DFT results

Crystal & Symmetry & Case & Theory & Remark & Result & measured \\
\hline
orthorhombic CNNbTa & No. 25 & - & r²SCAN & - & density of states within about 0.4 eV of the Fermi level 0.488 states/eV per atom & - \\
monoclinic GeN$_8$Si$_4$Zr & No. 6 & (001) plane strained biaxially by -3.6%, remaining dimensions unchanged & MACE-MPA-0 (machine-learned potential) & - & energy relative to the unstrained cell 43.05 meV/atom; mean in-plane stress, positive in tension -17.21 GPa & - \\
MoP & P-6m2 & -1% biaxial strain in the (10-10) plane & SevenNet-l3i5 (machine-learned potential) & without LO-TO splitting & highest zone-center phonon frequency 376 cm⁻¹ & unstrained MoP (P-6m2): highest zone-centre phonon = 409 cm⁻¹ (single crystal, Raman at room temperature) \\
tetragonal BaO$_6$SrTi$_2$ & No. 123 & - & LDA & - & mean electron effective mass 0.55 electron masses & - \\
orthorhombic AsIn$_4$N$_3$ & No. 38 & (010) plane strained biaxially by +1% & GGA-PBE & - & longest distance from As to its first shell of neighbours 2.539 Å; strain normal to the (010) plane -0.792 % & - \\
Co3NiSi8 & Pm-3m & - & LDA & - & formation energy -0.60 eV per atom & - \\
monoclinic Cu$_6$MoS$_8$Sn & No. 6 & (001) plane strained biaxially by +0.5% & GGA-PBEsol & - & volume 18.5 Å³ per atom & - \\
monoclinic Ge$_2$Ni$_3$PdSi$_2$ & No. 6 & (001) plane strained biaxially by -0.5% & PET-OMat-S (machine-learned potential) & - & volume 13.6 Å³ per atom & - \\
tetragonal Si$_2$Sn & No. 119 & (001) plane strained biaxially by -0.75% & GGA-PBEsol & - & energy relative to the unstrained cell 1.051 meV/atom; mean in-plane stress, positive in tension -0.919 GPa & - \\
Pb2TiNbO6 & P4/mmm & - & PET-OMat-S (machine-learned potential) & - & elastic constant C44 64.26 GPa; Poisson's ratio (Hill average) 0.311; longitudinal speed of sound in a polycrystal 5.782 km/s; transverse speed of sound in a polycrystal 3.030 km/s; elastic Debye temperature 426.2 K & - \\
orthorhombic NTiZr & No. 31 & - & r²SCAN & - & calculated band gap 0.00 eV & - \\
InAlPAs & R3m & -0.5% biaxial strain in the (0001) plane & LDA & - & hole mass (harmonic mean over directions) 0.155 m_e; energy relative to the unstrained cell 0.549 meV/atom; mean in-plane stress, positive in tension -0.759 GPa & - \\
orthorhombic ordered In$_{0.75}$Ga$_{0.25}$P & No. 38 & (001) plane strained biaxially by -1.5% & LDA & - & hole mass (harmonic mean over directions) 0.125 m_e; energy relative to the unstrained cell 3.625 meV/atom; mean in-plane stress, positive in tension -1.633 GPa & - \\
rutile (O$_2$Ti) & - & (001) plane strained biaxially by -1.5% & GGA-PBE & - & calculated smallest direct gap 1.770 eV & unstrained O2Ti (rutile, P42/mnm): smallest direct gap = 3.2 eV \\
AlAs$_2$B & - & ultrathin sheet & HSE06@PBE & - & electron affinity 3.23 eV & - \\
cubic CPd$_4$ & No. 221 & - & r²SCAN & - & formation energy 0.23 eV per atom & - \\